With r²SCAN, we obtain for Fe₃O₄(OH) (#8) a largest atomic moment of 3.83 μB, a magnetisation of 0.00 T and a lead of parallel spins over the best other order of -373 meV per magnetic atom.
In experiments on KFeO2 (Pbca), the ordered moment is 3.91 μB (for Fe, neutron powder diffraction). Calculations on potassium ferrite (KFeO₂) (#63) with r2SCAN+U yield a largest atomic moment of 3.64 μB, a magnetisation of 0.00 T and a lead of parallel spins over the best other order of -342 meV per magnetic atom.
With r²SCAN, we obtain for RbLiMnO₂ (#115) a largest atomic moment of 3.78 μB, a magnetisation of 0.00 T and a lead of parallel spins over the best other order of -144 meV per magnetic atom.
With r²SCAN, we obtain for LiCoFeO4 (Cm) (remark: the magnetic order is undecided) a largest atomic moment of 3.60 μB, a magnetisation of 0.00 T and a lead of parallel spins over the best other order of -54 meV per magnetic atom.
With r2SCAN+rVV10, we obtain for BiMnS₂Br (#12) a largest atomic moment of 4.35 μB, a magnetisation of 0.00 T and a lead of parallel spins over the best other order of -30 meV per magnetic atom.
Calculations on LiCoMoCl₆ (#149) with r2SCAN+rVV10 yield a largest atomic moment of 2.46 μB and a magnetisation of 0.00 T.
With r²SCAN, we obtain for MnNiGe (#216) a largest atomic moment of 3.54 μB, a magnetisation of 0.91 T, a size of the spin polarisation at Fermi level of 11 % and a lead of parallel spins over the best other order of 116.4 meV per magnetic atom.
Calculations on Ra4CuO5 (I4/m) with r2SCAN+rVV10 yield a largest atomic moment of 0.61 μB, a magnetisation of 0.00 T and a lead of parallel spins over the best other order of -2 meV per magnetic atom.
With r²SCAN, we obtain for TlCu₃Ga₄O₁₂ (#12) a largest atomic moment of 0.99 μB, a magnetisation of 0.00 T and a lead of parallel spins over the best other order of -9 meV per magnetic atom.
With r²SCAN, we obtain for TiTaP (#189) a largest atomic moment of 0.30 μB, a magnetisation of 0.13 T, a size of the spin polarisation at Fermi level of 13 % and a lead of parallel spins over the best other order of 4.1 meV per magnetic atom.
With r²SCAN, we obtain for Ti₅Mn₇H₃ (#143) a largest atomic moment of 2.95 μB, a magnetisation of 0.58 T and a size of the spin polarisation at Fermi level of 6 %.
Calculations on K₂MnCr₂Te₅ (#156) with r2SCAN+rVV10 (remark: the magnetic order is undecided) yield a largest atomic moment of 4.36 μB, a magnetisation of 0.43 T and a lead of parallel spins over the best other order of 0.1 meV per magnetic atom.
Calculations on Na2FeTeO6 (C2) with r2SCAN+U yield a largest atomic moment of 3.44 μB and a magnetisation of 0.29 T.
Calculations on cobalt tetrafluoride (CoF₄) (#64) with r2SCAN+U yield a largest atomic moment of 3.28 μB and a magnetisation of 0.94 T.
When Th2Fe7 (Ce2Ni7 type, P63/mmc) is measured, the saturation moment per atom is 1.07 μB (0 K). Calculations on rhombohedral Th₂Fe₇ (#166) with r²SCAN yield a largest atomic moment of 2.72 μB, a magnetisation of 1.26 T and a size of the spin polarisation at Fermi level of 43 %.
With r²SCAN, we obtain for Sc₃Sn (#223) (remark: the magnetic order is undecided) a largest atomic moment of 0.20 μB, a magnetisation of 0.12 T, a size of the spin polarisation at Fermi level of 26 % and a lead of parallel spins over the best other order of 4 meV per magnetic atom.